* LaLuO3 (space group P3m1, #156): r2SCAN meta-GGA calculated band gap 4.63 eV; vs experiment: LaLuO3 (perovskite, Pnma): optical gap = 5.6 eV
* TaSi2 (space group I4/mmm, #139), (001) face, 16.3 Å film: revPBE calculated band gap 0.00 eV; vs experiment: bulk TaSi2 (P6422): band gap = 0 eV (a metal, no gap)
* ZrOSe (space group P4/nmm, #129), (100) face, 3.6 Å film: HSE06@PBE calculated band gap 2.40 eV
* tungstenite (WS2) (space group P63/mmc, #194), ultrathin sheet, 1 layer: HSE06@PBE calculated band gap 2.42 eV; vs experiment: WS2 (monolayer 1H, P63/mmc): optical gap = 2.1 eV (monolayer, 78 K, photoluminescence)
* Sn2PbSiGe4 (space group Pm, #6): DFT-LDA calculated band gap 0.00 eV
* BAs (space group P-6m2, #187), ultrathin sheet, 2 layers: vdW-DF2 calculated band gap 0.83 eV; vs experiment: bulk BAs (zincblende, F-43m): band gap = 1.83 eV (single crystal, UV-Vis transmission)
* B3 ZnO, (110) face, 8.1 Å film: DFT (PBEsol) calculated band gap 1.21 eV; vs experiment: bulk ZnO (zinc blende, F-43m): band gap = 3.27 eV
* MgHgZnTe3 (space group P3m1, #156), (11-20) face, 6.7 Å film: PBE+D3 calculated band gap 1.54 eV
* ordered Cd0.5Mg0.5Te (space group P3m1, #156), (11-20) face, 9.1 Å film: HSE06@PBE calculated band gap 2.82 eV
* InGa2Al3N6 (space group P31m, #157): DFT (PBE) calculated band gap 2.19 eV
* beta-Si3N4 (space group P63/m), (0001) surface, 5.8 Å film: HSE06 hybrid DFT calculated band gap 3.61 eV; vs experiment: bulk Si3N4 (amorphous): band gap = 5.0 eV (298 K)
* AgTaS3 (space group Cmcm, #63): rev-vdW-DF2 calculated band gap 0.00 eV
* diamond cubic Si: HSE06@PBE calculated band gap 1.13 eV; vs experiment: band gap = 1.1 eV (bulk)
* NiCu3 (space group R-3m, #166), (11-20) face, 4.9 Å film: DFT-LDA calculated band gap 0.00 eV; vs experiment: bulk Cu0.75Ni0.25 (alloy, Fm-3m): band gap = 0 eV (metallic, no gap)
* CoNiAl2 (space group Pmma, #51), (100) face, 8.1 Å film: BLYP calculated band gap 0.00 eV
* VSSe, ultrathin sheet: rSCAN calculated band gap 0.00 eV
* Al2CS (space group R3m, #160), (11-20) face, 6.9 Å film: HSE06@PBE calculated band gap 1.99 eV
* ordered Sn0.5Si0.5O2 (space group P21/c, #14), (010) face, 9.1 Å film: HSE06 hybrid DFT calculated band gap 3.76 eV
* MgSnN2 (space group R3m, #160): HSE06 hybrid DFT calculated band gap 0.62 eV; vs experiment: MgSnN2 (alloy, Fm-3m): band gap = 2.3 eV
* ordered Si0.5Ge0.5O2 (space group I41md, #109): HSE06@PBE calculated band gap 5.12 eV
* Mg2SnZn3S3Se3 (space group P31m), (10-10) surface, 18.1 Å film: HSE06@PBE calculated band gap 1.93 eV
* rhombohedral Sb2Se3 (space group R-3m, #166), ultrathin sheet, 3 layers: HSE06+D3(BJ) calculated band gap 0.34 eV; vs experiment: bulk Sb2Se3 (Pnma): band gap = 1.15 eV
* ordered PbTe0.5S0.5 (space group P4/mmm, #123), (110) face, 6.3 Å film: DFT (PBE) calculated band gap 0.96 eV
* ordered In0.5Ga0.5As (space group Pmn21, #31): LAK calculated band gap 0.82 eV; vs experiment: In0.5Ga0.5As (alloy, F-43m): band gap = 0.81 eV